Simulation summary

[BEEF-vdW] PtAsS in P2₁3: density of states within about 0.4 eV of the Fermi level = 0.471 states/eV per atom
[rVV10] SrRuAs in P4/nmm: density = 5.736 g/cm³, mean distance to the nearest neighbour = 2.747 Å, lattice constant a = 4.216 Å, lattice constant c = 8.587 Å, mean distance from the Sr site to its 8 nearest neighbours = 3.318 Å
[HSE06] Hf₃Ge₂ in P4/mbm, -1.2% biaxial strain parallel to (001): calculated band gap = 0.00 eV [experimental value: unstrained Hf3Ge2 (P4/mbm): band gap 0 eV (metallic, no gap)]
[PET-OMat-S (machine-learned potential)] MnRuSi2 in P21: bulk modulus = 166 GPa
[PBEsol] ordered Mg₂Cd₀.₅Hg₀.₅CuSe₄ in Pm: formation energy = -0.67 eV per atom
[MACE-MPA-0 (machine-learned potential)] SrCuMn₂F₈ in Cmmm: bulk modulus = 64 GPa
[r2SCAN] ordered Ga₀.₅In₀.₅P₀.₇₅As₀.₂₅ in Cmm2, Cmm2 ordered phase: volume = 23.5 Å³ per atom
[WC] Sn4SSe3 in C2/m, -2.4% uniaxial strain along [001]: calculated band gap = 0.00 eV [experimental value: unstrained Sn4SSe3 (alloy, Pnma): band gap 0.94 eV (300 K)]
[HSE06] CoZn13 in C2/m: formation energy = -0.02 eV per atom
[r2SCAN] Al4N3P in R3m, on the lattice of Ga4N3P: reflectance at 589 nm = 16.93 %, refractive index at 589 nm = 2.391, extinction coefficient at 589 nm = 0.119, refractive index at 193 nm = 2.728, extinction coefficient at 193 nm = 1.823
[PBEsol] Ni2Pd2Au3In2 in P-1, P-1 order with 57% unlike pairs: formation energy = -0.20 eV per atom
[r2SCAN] GeSe₂ in I4̄2d, at p = 6 GPa: volume = 23.2 Å³ per atom
[optB86b-vdW] Pd₅Ag₂Se in I4mm: density of states within about 0.2 eV of the Fermi level = 0.507 states/eV per atom
[MS2] CsY2TlTe4 in P-6m2 (remark: doubtful: it includes the strain energy of another functional's geometry): formation energy = -1.29 eV per atom
[r2SCAN] Ni₉GeSb₂ in P4/mmm, uniaxial strain ∥ [001]: -3%, transverse dimensions constant: density of states within about 0.4 eV of the Fermi level = 0.649 states/eV per atom, energy relative to the unstrained cell = 10.08 meV/atom, uniaxial stress, positive in tension = -9.178 GPa
[HSE06] Cs₂RbAsF₆ in Fm3̄m: volume = 21.4 Å³ per atom
[PBEsol+DMFT] cubic perovskite TlNiF₃ in Pm3̄m, -2% biaxial strain parallel to (110): largest lasting moment of a d shell in the paramagnet = 1.934 μB, largest instantaneous moment of a d shell = 1.951 μB
[HSE06] ordered K₀.₅Na₀.₅SrCl₃ in R3, ε_[112̄0] = +2.25%, uniaxial: calculated band gap = 6.60 eV
[r2SCAN] Ir2Ni in P-3m1: reflectance at 589 nm = 75.28 %, refractive index at 589 nm = 2.494, extinction coefficient at 589 nm = 5.306, refractive index at 193 nm = 1.010, extinction coefficient at 193 nm = 1.813
[PET-OMat-S (machine-learned potential)] MnPd₈ in I4/mmm: bulk modulus = 139 GPa
[HISS] WCo₂ in C2/m, at p = 3 GPa: density of states within about 0.2 eV of the Fermi level = 0.515 states/eV per atom
[optB88-vdW] Sr₆N₂BiP in Fm3̄m (remark: doubtful: the gap is so narrow that the bands may be inverted): mean electron effective mass = 0.19 electron masses
[MACE-MPA-0 (machine-learned potential)] Rb2KCu3P2 in R-3m: lowest optical phonon at the zone centre (negative if imaginary) = 38.69 cm⁻¹
[PBEsol] La₄Al₂O in I4/mmm: volume = 27.3 Å³ per atom
[r2SCAN] BaCrS₂O₈ in R3̄: net magnetic moment = 0.33 μB per atom
[HSE06] Y₂AuMg in Fm3̄m: density of states within about 0.2 eV of the Fermi level = 0.568 states/eV per atom, mean Fermi velocity = 5.541 10⁵ m/s
[MACE-MPA-0 (machine-learned potential)] VMn2Ge in P4/mmm, +1.2% biaxial strain in the (100) plane: energy relative to the unstrained cell = 2.962 meV/atom, mean in-plane stress, positive in tension = 3.127 GPa
[HSE06] InAl₅P₂As₄ in P3m1: lattice constant a = 4.011 Å, lattice constant c = 19.69 Å, density = 3.701 g/cm³, mean distance to the nearest neighbour = 2.430 Å, shortest distance from Al to its first shell of neighbours = 2.372 Å, longest distance from Al to its first shell of neighbours = 2.457 Å
[PBEsol] BaAl2HfO6 in R-3: formation energy = -3.21 eV per atom
[PBEsol] TlInF₆ in R3̄: bulk modulus = 18 GPa
[r2SCAN] Cs2TaBr6 in Fm-3m: bulk modulus = 12 GPa
[PBEsol] BeO in P42/mnm, +1% biaxial strain in the (001) plane: calculated band gap = 6.94 eV [experimental value: unstrained BeO (wurtzite, P63mc): band gap 10.6 eV]